| Formula | Symmetry | Case | Theory | Remark | Highest-frequency Γ mode without LO–TO splitting [cm-1] | observed |
|---|---|---|---|---|---|---|
| InGa3P2Sb2 | R3m, rhombohedral | +1.5% shear strain between [11-20] and [1-100] | PET-OMAD-S (machine-learned potential) | without LO-TO splitting | 344 | - |
| TiAu2 | I4/mmm, tetragonal | -1.2% biaxial strain in the (100) plane | DFT-PBEsol | without LO-TO splitting | 236 | - |
| Ti2NbMoN4 | P-6m2, hexagonal | - | PET-OMAD-S (machine-learned potential) | without LO-TO splitting | 604 | - |
| CsBiF4 | P4/mmm, tetragonal | - | DFT-r2SCAN | without LO-TO splitting | 375 | - |
| Ta2HfC2Si | I4mm | on the lattice of Ta2NbC2Si | DFT-PBEsol | without LO-TO splitting | 673 | - |
| K5H4F | C2/m | - | DFT-HSE06 | without LO-TO splitting | 757 | - |
| In2Ga2PAs3 | Pmm2, orthorhombic | - | PET-OMAD-S (machine-learned potential) | without LO-TO splitting | 320 | - |
| In2Ga3P2As3 | Imm2, orthorhombic | +2% biaxial strain in the (001) plane | DFT-PBEsol | without LO-TO splitting | 329 | - |
| BaAl2Se2Te2 | Cccm, orthorhombic | +2% uniaxial strain along [100], other dimensions held | DFT-r2SCAN | without LO-TO splitting | 394 | - |
| GaGeSb | P-3m1, trigonal | - | SevenNet-l3i5 (machine-learned potential) | without LO-TO splitting | 221 | - |
| chalcopyrite MgSiN2 | - | at 20 GPa | PET-MAD-S 1.6+D3(BJ) (machine-learned potential) | without LO-TO splitting | 982 | MgSiN2 (wurtzite-derived orthorhombic, Pna21) at ambient pressure: highest zone-centre phonon = 1026 cm⁻¹ (powder, Raman) |
| ZnBiI | Cmcm | +1.6% uniaxial strain along [001], other dimensions held | DFT (LDA) | without LO-TO splitting | 198 | - |
| InGeS3 | P-31m, trigonal | - | rVV10 | without LO-TO splitting | 362 | - |
| Ru3PtAl4 | Pmmm, orthorhombic | - | MACE-MPA-0 (machine-learned potential) | without LO-TO splitting | 333 | - |
| WMo8 | I4/mmm, tetragonal | +2.4% biaxial strain in the (100) plane | EAM (force field) | without LO-TO splitting | 242 | - |
| Cs2SeI4 | I4/mmm, tetragonal | -1.5% biaxial strain in the (001) plane | r²SCAN+D4 | without LO-TO splitting | 140 | - |